DFT-PBEsol gives PbHgZnTe3 (I4mm) (at 1 GPa) a cell volume per atom of 27.4 Å^3/atom.
SevenNet-0 (machine-learned potential) predicts that monoclinic copper germanium sulphide has a cell volume per atom of 18.8 Å^3/atom.
rev-vdW-DF2 predicts that ordered W0.75Mo0.25SeTe (Pm) (-3% biaxial strain in the (001) plane) has a cell volume per atom of 23.4 Å^3/atom.
r²SCAN+rVV10 gives alpha-germanium(II) selenide (Pnma) (-0.75% uniaxial strain along [010]) a cell volume per atom of 23.7 Å^3/atom. Experiment gives unstrained GeSe (Pnma) a volume of 22.57 Å³/atom (diffraction).
DFT-PBEsol gives AgCuZn4 (C2/m) (-4.5% biaxial strain in the (100) plane) a cell volume per atom of 13.5 Å^3/atom.
PET-MAD-S 1.6 (machine-learned potential) predicts that V5Si (Cmmm) (+2% biaxial strain in the (001) plane) has a cell volume per atom of 13.4 Å^3/atom.
DFT-PBEsol gives MoCu3Se4 (P-43m) a cell volume per atom of 21.0 Å^3/atom.
DFT (r2SCAN) gives ordered CuIn0.5Al0.5Se2 (Aem2) a cell volume per atom of 23.1 Å^3/atom.
DFT-PBEsol predicts that La8Zn6AlTl (Fmm2) has a cell volume per atom of 27.0 Å^3/atom.
r²SCAN-L gives L12 FePd3 (at 5 GPa) a cell volume per atom of 14.2 Å^3/atom.
PET-OMat-S (machine-learned potential) gives HfTa3Nb4 (Cmmm) a cell volume per atom of 18.7 Å^3/atom.
DFT-PBEsol gives Fe6Cu3PdMn2 (P4/mmm) (remark: doubtful) a cell volume per atom of 11.3 Å^3/atom.